Computed values

## antifluorite Li2Te in Fm-3m, at 4 GPa
GW (G₀W₀@PBEsol) results
theoretical band gap: 3.36 eV

## AgCuPdSn in Pm, -2.4% equibiaxial strain in (100)
DFT (r2SCAN) results
volume: 16.1 Å³ per atom

## L12 FePd3 in Pm-3m
WC results
net spin moment: 1.08 μB/atom
measured: saturation moment per atom 1.147 μB (experimental moment per unit cell)

## MgCrO4 in Cmcm, uniaxial strain ε = +1% along [001]
PET-OMAD-S (machine-learned potential) results
volume: 12.2 Å³ per atom
measured: unstrained MgCrO4 (Cmcm): volume 11.78 Å³/atom (diffraction)

## WTe2, freestanding sheet, uniaxial strain εyy = +2%, y in-plane and ⊥ shortest lattice vector
DFT (PBEsol) results
transverse in-plane strain ε_trans: -0.910 %

## PbAsSe, freestanding sheet
r²SCAN+rVV10 results
remark: doubtful: it includes the strain energy of another functional's geometry
E_f: 0.07 eV/atom

## HfZrIr6B in P4mm
SevenNet-0 (machine-learned potential) results
volume: 15.0 Å³ per atom

## Sr2ZrSnO6 in C2/m
rigid-ion Morse (force field) results
incompressibility: 156 GPa

## Cs2RbGaF6 in Fm-3m
DFT (PBE) results
incompressibility: 33 GPa

## TiNbCN in R3m
DFT (PBE) results
theoretical band gap: 0.00 eV

## CrMnV2O7 in C2
DFT-LDA results
net spin moment: 0.82 μB/atom

## Ga2Al3BSb6 in P3m1
PET-OMAD-S (machine-learned potential) results
lowest zone-centre optic mode frequency (negative when imaginary): 28.95 1/cm

## GaAlN2 in R3m
DFT (PBEsol) results
unit-cell edge length a: 3.138 Å
c: 15.37 Å
mass per unit volume: 4.741 g cm⁻³
average nearest-neighbor distance: 1.905 Å
shortest bond length from N to its first coordination sphere: 1.889 Å
longest N bond length in the first coordination shell: 1.957 Å

## TaNbC2 in Pmm2
DFT (PBEsol) results
volume: 11.3 Å³ per atom

## B4NP3 in Pmm2
PET-MAD-S 1.6+D3(BJ) (machine-learned potential) results
Voigt–Reuss–Hill shear modulus: 167.7 GPa
E_Hill: 389.3 GPa

## WC-type VN in P-6m2
WC results
remark: doubtful
density of states within about 0.2 eV of the Fermi energy: 0.158 states/eV per atom

## MgZnO2 in F-43m
rigid-ion Morse (force field) results
energy relative to the ordered P-4m2 structure: 0.790 meV per atom

## Ta5V3N8 in Fmm2
DFT (r2SCAN) results
unit-cell edge length a: 5.614 Å
lattice parameter b: 11.53 Å
c: 9.935 Å
mass per unit volume: 12.08 g cm⁻³
average nearest-neighbor distance: 2.154 Å
shortest bond length from N to its first coordination sphere: 2.138 Å

## HgZnS2 in P3m1
DFT (PBEsol) results
unit-cell edge length a: 3.948 Å
c: 6.579 Å
mass per unit volume: 6.172 g cm⁻³
average nearest-neighbor distance: 2.378 Å
shortest bond length from Zn to its first coordination sphere: 2.311 Å
longest Zn bond length in the first coordination shell: 2.382 Å

## CoNiSi4 in C2/m, uniaxial strain ε = -1.5% along [001]
DFT (PBE) results
volume: 13.0 Å³ per atom

## SnGe in F222, -3.6% (100) biaxial strain, out-of-plane dimension fixed
DFT (PBEsol) results
average nearest-neighbor distance: 2.687 Å
shortest bond length from Sn to its first coordination sphere: 2.740 Å
longest Sn bond length in the first coordination shell: 3.039 Å

## HfTiO4 in C2/m
PBE0 results
theoretical direct gap Eg,dir: 5.813 eV

## WMo3Se3S3Te2 in Pm
GW (G₀W₀@PBE) results
theoretical band gap: 0.94 eV

## Ga2GeSiO7 in Cm
HSE06@PBE results
theoretical band gap: 4.23 eV

## PdAuSn8 in C222
PW91 results
volume: 26.1 Å³ per atom

## spinel CdIn2Se4 in Fd-3m, uniaxial strain ε = +1.6% along [111]
PET-OMat-S (machine-learned potential) results
volume: 27.9 Å³ per atom

## Li4AgF5 in R-3m, +3% equibiaxial strain in (0001)
DFT-LDA results
strain energy: 7.728 meV per atom
mean in-plane stress σ∥ (positive = tensile): 4.497 GPa

## V2MnCoAs2 in R3m, -3% equibiaxial strain in (11-20)
PBE+U results
volume: 13.7 Å³ per atom

## CaZnGeBi2 in P-6m2
r²SCAN+rVV10 results
volume: 30.2 Å³ per atom

## GeSi3 in P2/m
PET-MAD-S 1.6 (machine-learned potential) results
lowest zone-centre optic mode frequency (negative when imaginary): 87.59 1/cm

## NbWTe4, freestanding sheet, biaxial strain ε∥ = +3%
BLYP results
density of states within about 0.2 eV of the Fermi energy: 0.685 states/eV per atom

## VMoSe4 in P-6m2
r²SCAN+rVV10 results
remark: doubtful: it includes the strain energy of another functional's geometry
E_f: -0.79 eV/atom